Calculated properties

1. NiO in #225: hybrid DFT (HSE06) theoretical smallest direct band-gap energy E_g,dir 5.02 eV [experiment: NiO (R-3m): band gap = 4.0 eV (powder, O K-edge x-ray emission and absorption)]
2. Ca5Pb2O8 in #71: hybrid DFT (HSE06) theoretical smallest direct band-gap energy E_g,dir 3.00 eV, theoretical density 5.36 g cm⁻³, energy above the convex hull of competing phases 69 meV per atom
3. Si2Se3S in P21: hybrid DFT (HSE06) theoretical smallest direct band-gap energy E_g,dir 3.50 eV
4. TlIO3 in R3m: hybrid DFT (HSE06) theoretical smallest direct band-gap energy E_g,dir 3.80 eV, theoretical energy gap including spin-orbit interaction 3.54 eV
5. PbNb2O6 in #15: hybrid DFT (HSE06) theoretical smallest direct band-gap energy E_g,dir 3.96 eV, theoretical energy gap including spin-orbit interaction 3.90 eV
6. K2Ca(HF2)4 in #126: hybrid DFT (HSE06) theoretical smallest direct band-gap energy E_g,dir 9.74 eV
7. orthorhombic CaSnO3: hybrid DFT (HSE06) theoretical smallest direct band-gap energy E_g,dir 4.33 eV, theoretical density 5.57 g cm⁻³, energy above the convex hull of competing phases -9 meV per atom [experiment: density = 5.572 g/cm³ (perovskite type, X-ray cell volume)]
8. Rb3Sc3Te2Se4 in P-3m1: hybrid DFT (HSE06) theoretical smallest direct band-gap energy E_g,dir 1.64 eV, theoretical energy gap including spin-orbit interaction 0.67 eV
9. CsCdAs in P4/nmm: hybrid DFT (HSE06) theoretical smallest direct band-gap energy E_g,dir 0.89 eV
10. LaZnPO in #129: hybrid DFT (HSE06) theoretical smallest direct band-gap energy E_g,dir 1.43 eV, theoretical energy gap including spin-orbit interaction 1.39 eV [experiment: band gap = 1.5 eV (approximate)]
11. beta-ZnMoO4: hybrid DFT (HSE06) theoretical smallest direct band-gap energy E_g,dir 3.55 eV, theoretical energy gap including spin-orbit interaction 3.54 eV [experiment: band gap = 3.17 eV (powder, diffuse reflectance), band gap = 3.22 eV (wolframite)]
12. Be2SiO4 in #122: hybrid DFT (HSE06) theoretical smallest direct band-gap energy E_g,dir 8.11 eV [experiment: Be2SiO4 (R-3): band gap = 8.5 eV (single crystal, 300 K, estimate from VUV reflection and luminescence excitation spectra)]
13. Ca2GeS4 in Pnma: hybrid DFT (HSE06) theoretical smallest direct band-gap energy E_g,dir 3.73 eV, theoretical energy gap including spin-orbit interaction 3.68 eV
14. Mg2In2Se5 in #160: hybrid DFT (HSE06) theoretical smallest direct band-gap energy E_g,dir 1.33 eV
15. YRh3O6 in C2/m: hybrid DFT (HSE06) theoretical smallest direct band-gap energy E_g,dir 3.43 eV, theoretical energy gap including spin-orbit interaction 3.35 eV
16. Sn6SiO8 in #216: hybrid DFT (HSE06) theoretical smallest direct band-gap energy E_g,dir 2.56 eV, theoretical energy gap including spin-orbit interaction 2.19 eV